First-principles data

compound  symmetry  theory  bulk modulus K [GPa]  experimental value
tetragonal Ba5Bi3O  I4/mcm  r²SCAN+rVV10  29  -
rhombohedral Hf2BN  R3m  r2SCAN  226  -
trigonal Zr2N2Te  P-3m1  r²SCAN+rVV10  145  -
monoclinic Mg19Sb13  P2/m  r²SCAN+rVV10  22  -
rhombohedral ordered TiTa0.5Nb0.5C2  R-3m  r2SCAN  292  -
trigonal Zr5TaC6  P-3m1  r2SCAN  247  -
cubic FeCo  Fd-3m  r2SCAN  199  FeCo (Pm-3m): bulk modulus = 188 GPa (300 K)
orthorhombic LiMn4(PO4)3  Pnma  r²SCAN+U  89  -